DFT results

[SCAN] PtFe (Pm-3m), at 7.5 GPa: density of states within about 0.2 eV of the Fermi level = 0.973 states/eV per atom, spin polarisation near the Fermi level = -75.30 %, largest spin moment on one atom = 3.202 μB [measured: PtFe (chemically ordered) at ambient pressure: ordered moment 2.8 μB (for Fe, neutron diffraction)]
[WC] C54 Si2Ti: volume = 13.9 Å³/atom [measured: volume 14.14 Å³/atom (diffraction)]